DFT results

Task: estimate the PET-OMat-S (machine-learned potential) result for Cu₁₀CoNi (space group I4/mmm, tetragonal) (on the lattice of Ir10CoNi).
Answer: frequency of the lowest Γ-point optical mode (negative values denote imaginary frequencies) 62.23 1/cm

Task: estimate the AM05 result for B2PAs (space group P-4m2).
Answer: average volume per atom 12.5 Å^3/atom

Task: estimate the DFT-LDA result for HgZn₂CdSSe₃ (space group Cm, monoclinic).
Answer: electron band mass 0.05 m_e

Q: What does r2SCAN meta-GGA give for BeCd₂O₃ (space group Imm2, orthorhombic) (remark: without LO-TO splitting)?
A: The highest optical phonon frequency at Γ is 762 1/cm.

Q: What does DFT-LDA give for ordered Sr₀.₅Ca₀.₅Br (space group R3̄m, rhombohedral)?
A: The N(E) within ~0.2 eV of E_F is 0.536 states/eV per atom, the mean magnitude of the group velocity on the Fermi surface is 3.763 10⁵ m/s, the C11 is 29.89 GPa, the C12 is 15.58 GPa, the C13 is 13.46 GPa and the C33 is 54.78 GPa.

Measurements on BN (P63mc) find a longitudinal speed of sound of 16000 m/s (wurtzite, orientational average, inelastic X-ray scattering) and a transverse speed of sound of 11450 m/s (wurtzite, orientational average, inelastic X-ray scattering). Measurements on BN (F-43m) find a Poisson's ratio of 0.12 (single crystal, dense-aggregate value from single-crystal elastic constants). Measurements on BN (cubic, F-43m) find a shear modulus of 409 GPa (isotropic average). Measurements on BN (hexagonal, P63/mmc) find a Young's modulus of 85.22 GPa (ceramic, 297 K, hot-pressed, 97% BN, parallel to molding pressure).
Q: What does r2SCAN meta-GGA give for w-boron nitride (space group P6₃mc, hexagonal)?
A: The modulus of rigidity (Hill average) is 403.6 GPa, the VRH Young's modulus is 901.2 GPa, the highest Γ-point phonon frequency of the simulation cell is 1163 1/cm, the ν_VRH is 0.117, the longitudinal sound speed in the polycrystalline material is 16.34 km s⁻¹ and the polycrystalline transverse sound velocity is 10.76 km s⁻¹.

Task: estimate the PET-MAD-S 1.6 (machine-learned potential) result for Ti₄C₃N (space group P4/mmm, tetragonal).
Answer: C44 167.2 GPa, ν_VRH 0.214, longitudinal sound speed in the polycrystalline material 9.938 km s⁻¹, polycrystalline transverse sound velocity 5.996 km s⁻¹ and Debye temperature from elastic wave velocities 914.3 K

Task: estimate the DFT-LDA result for ZrIr₂Ga (space group I4/mmm, tetragonal).
Answer: average volume per atom 15.2 Å^3/atom

Q: What does WC give for Sr₂Ca₂AsS₂Cl (space group Imm2, orthorhombic)?
A: The hole effective mass (harmonic mean over directions) is 0.413 m_e.

Q: What does r2SCAN meta-GGA give for K₂CaSnGeS₄ (space group Cm, monoclinic)?
A: The Debye temperature from elastic wave velocities is 223.8 K.

Task: estimate the optB88-vdW result for MnFeInGa (space group Pmmm, orthorhombic) (-1% biaxial strain in the (010) plane).
Answer: net magnetization 1.17 μB/atom

Task: estimate the MACE-MPA-0 (machine-learned potential) result for HfCuSn (space group P6₃mc, hexagonal) (-1% uniaxial strain along [1-100]).
Answer: frequency of the lowest Γ-point optical mode (negative values denote imaginary frequencies) 98.39 1/cm

Task: estimate the SevenNet-0 (machine-learned potential) result for CdPbSe2 (space group P4/mmm).
Answer: modulus of rigidity (Hill average) 23.83 GPa, VRH Young's modulus 61.93 GPa, C11 81.76 GPa, C12 46.57 GPa, C13 25.83 GPa and C33 103.5 GPa

Task: estimate the GGA-PBEsol result for Ni₄GaAlSn₂ (space group Pmmm, orthorhombic).
Answer: frequency of the lowest Γ-point optical mode (negative values denote imaginary frequencies) 30.05 1/cm

Q: What does PET-OMat-S (machine-learned potential) give for TiMoRu₂ (space group Cmcm, orthorhombic)?
A: The heat of formation is -0.28 eV atom⁻¹.

Q: What does GGA-PBEsol give for TaTiRu₃Co₃ (space group P4mm, tetragonal)?
A: The average volume per atom is 12.7 Å^3/atom.

Q: What does SCAN give for MgScNO (space group P4/mmm, tetragonal) (-1.2% uniaxial strain along [001])?
A: The energy difference ΔE with respect to the unstrained lattice is 1.803 meV/atom and the σ (uniaxial, tension positive) is -4.325 GPa.

Q: What does HSE06 hybrid DFT give for CrB-type niobium monoboride (-1.6% biaxial strain in the (001) plane) (remark: without LO-TO splitting)?
A: The highest optical phonon frequency at Γ is 607 1/cm.

Q: What does r2SCAN meta-GGA give for SrSnP₂O₈ (space group P3̄, trigonal)?
A: The hole effective mass (harmonic mean over directions) is 1.919 m_e.

Measurements on unstrained KAgC2 (P4/mmm) find a highest zone-centre phonon of 1963 cm⁻¹ (Raman).
Q: What does HSE06 hybrid DFT give for KAgC₂ (space group P4/mmm, tetragonal) (-1.5% biaxial strain in the (110) plane) (remark: without LO-TO splitting)?
A: The highest optical phonon frequency at Γ is 2090 1/cm.

Task: estimate the PET-MAD-S 1.6 (machine-learned potential) result for Sc₆Si₂TeSe₃ (space group C2, monoclinic).
Answer: average volume per atom 21.5 Å^3/atom

Q: What does DFT-LDA give for Si₂MoWO₁₀ (space group P1̄, triclinic) (remark: doubtful: it includes the strain energy of another functional's geometry)?
A: The heat of formation is -2.61 eV atom⁻¹.

Q: What does r2SCAN meta-GGA give for K₄IClBr₂ (space group I4̄, tetragonal)?
A: The computed bandgap is 4.43 eV.

Q: What does EV93 give for RbAgTl₂BrCl₃ (space group Pm, monoclinic)?
A: The average electronic part of the relative permittivity is 3.392 and the zero-frequency electronic refractive index (directional average) is 1.842.